Simulation summary

Sc2ZrGa9 (P4/mmm, #123), neutral C interstitial (C_{i}), 48-atom cell, from the pure elements by PBEsol => formation energy 2.00 eV
MgMnF4 (C2/c), (110) surface, 9.2 Å film by HISS => largest spin moment on one atom 4.488 μB
(100)-oriented Ti4Nb4Zn surface (I4/mmm, #139), 14.0 Å film by LDA => work function 3.15 eV
RbAgZnSe2 (C2/m, #12) by optB86b-vdW => calculated widest gap near the Fermi level 1.493 eV, calculated gap between filled and empty levels 1.493 eV
In2Al3P2As3 (Imm2, #44) by SevenNet-0 (machine-learned potential) => lowest optical phonon at the zone centre (negative if imaginary) 43.47 cm⁻¹
ordered MgS0.8Se0.2 (I4/mmm, #139) by SG4 => volume 17.8 Å³ per atom
RbGaH2 (Pnma, #62), In incorporated on the Ga sublattice (InGa), 1 in 16 by GW (G0W0@PBEsol) => calculated widest gap near the Fermi level 2.396 eV, calculated gap between filled and empty levels 2.396 eV
Sr5Au2Ga (Fmmm), neutral Sr vacancy (4-fold site), 32-atom cell, from the pure elements by PBEsol (remark: doubtful: it relaxed to a cell whose proportions differ from the given one's by over 8%) => formation energy 0.77 eV
alpha-NbPd3, Sr incorporated on the Nb sublattice (SrNb), 1 in 9 by r²SCAN => density of states within about 0.4 eV of the Fermi level 0.453 states/eV per atom
AgZnInSe3 (Cm, #8) by HSE06 => lattice constant a 13.98 Å, lattice constant b 4.176 Å, lattice constant c 6.034 Å, density 5.489 g/cm³, mean distance to the nearest neighbour 2.511 Å, β of the conventional cell 115.6 °
Cu3AgGa4O8 (R-3m, #166) by HSE06 => calculated band gap 2.26 eV
LaSc3Zn4 (P4/mmm, #123), Hf incorporated on the Sc sublattice (HfSc) (site 2 of 3), 1 in 12 by PET-OMat-S (machine-learned potential) => substitution energy 0.79 eV
CuMn2GeO6 (R3, #146) by PET-OMat-S (machine-learned potential) => elastic constant C44 23.13 GPa, highest zone-centre vibration of the computed cell 598.1 cm⁻¹, Poisson's ratio (Hill average) 0.381, longitudinal speed of sound in a polycrystal 5.978 km/s, transverse speed of sound in a polycrystal 2.619 km/s, elastic Debye temperature 402.4 K
Ba3Ti2PbO9 (P-3m1, #164), neutral vacant Ba site (VBa) (site 2 of 2), 30-atom cell by vdW-DF-cx (remark: doubtful: the moment doesn't fit the electron count, so bands are partly filled on this k-mesh) => net spin moment of the cell 1.186 μB, largest spin moment on one atom 0.153 μB
TaIr8 (I4/mmm, #139) by BLYP => density of states within about 0.2 eV of the Fermi level 0.910 states/eV per atom
Zr2PtPdAl2 (P-6m2, #187), Au incorporated on the Pd sublattice (AuPd), 1 in 6 by LDA => density of states within about 0.4 eV of the Fermi level 0.637 states/eV per atom
FrAg2CuSe2 (C2/m, #12), neutral Ag-on-Cu antisite defect (AgCu), 24-atom cell, from the pure elements by PBEsol => formation energy 0.03 eV
Ba3SiCl2 (Immm, #71) by r²SCAN => lattice constant a 4.802 Å, lattice constant b 6.561 Å, lattice constant c 13.89 Å
2H-SnS2 (P-3m1, #164), Au incorporated on the Sn sublattice (AuSn), 1 in 9 by DD-RSH-CAM => calculated gap between filled and empty levels 0.000 eV
perovskite KFeF3, Sr incorporated on the K sublattice (SrK), 1 in 8 by r2SCAN+rVV10 => spin polarisation near the Fermi level -99.67 %, net spin moment of the cell 31 μB, largest spin moment on one atom 3.475 μB
BaSrCdPBi (Cmc2_1, #36) by r2SCAN+SOC (remark: doubtful: the gap is so narrow that the bands may be inverted) => hole mass (harmonic mean over directions) 0.232 m_e
Y3Ag2Si4 (C2/m), neutral Ag vacancy, 27-atom cell by LDA => density of states within about 0.4 eV of the Fermi level 0.404 states/eV per atom
Pt2Ge (P31m), Ni substituting for Pt (11-fold site), 1 in 18 by r²SCAN => substitution energy 0.31 eV
La2SbTe3 (P4/nmm, #129) by MACE-MPA-0 (machine-learned potential) => volume 32.0 Å³ per atom
K2NiF4-type Sr2TiO4 by r²SCAN => calculated band gap 2.43 eV [experimental value: band gap 3.52 eV (powder, 295 K, diffuse reflectance)]
Ca3LaSn12 (P4/mmm, #123) by LDA => density of states within about 0.4 eV of the Fermi level 0.441 states/eV per atom
NbAu2Zn3 (P4/mmm) by r²SCAN => density of states within about 0.2 eV of the Fermi level 0.402 states/eV per atom
MgSc4RuGa2 (R-3m, #166), neutral vacant Sc site (VSc) (14-fold site), 32-atom cell, from the pure elements by HSE06 (remark: doubtful: it includes the strain energy of another functional's geometry) => formation energy 2.83 eV
Na2LaSbTe3S (Pm) by HSE06 => volume 31.4 Å³ per atom
Ba2Cu4Zn5 (C2/m, #12) by rev-vdW-DF2 (remark: doubtful: it includes the strain energy of another functional's geometry) => formation energy -0.11 eV per atom
ordered Sn0.4Si0.6 (I-4m2, #119) by r²SCAN => lattice constant a 4.165 Å, lattice constant c 29.58 Å
Ta2WVS8 (Pmm2, #25) by HSE06+D3(BJ) => largest spin moment on one atom 1.548 μB